Calculated properties

Sb2Te3 in R-3m, on the lattice of Pt2Te3 by rev-vdW-DF2 -> computed band gap 0.00 eV; vs experimental value: unstrained Sb2Te3 (rhombohedral tetradymite-type, R-3m): band gap 0.26 eV (4.2 K, tunnelling spectroscopy)
Sb3Ga3N5As in P3m1 by r²SCAN+D3(BJ) -> lattice constant a 3.244 Å, lattice constant c 22.97 Å, density 5.707 g/cm³, mean distance to the nearest neighbour 2.044 Å, shortest distance from Ga to its first shell of neighbours 1.875 Å, longest distance from Ga to its first shell of neighbours 1.891 Å
FeCo4Cu3 in Pmmm, +3% biaxial strain in the (100) plane by r²SCAN-L -> net magnetic moment 1.19 μB/atom
Zr2InN in P63/mmc, +4.5% shear strain between [0001] and [1-100] by PET-OMat-S (machine-learned potential) -> energy relative to the unstrained cell 7.905 meV/atom, shear stress 3.188 GPa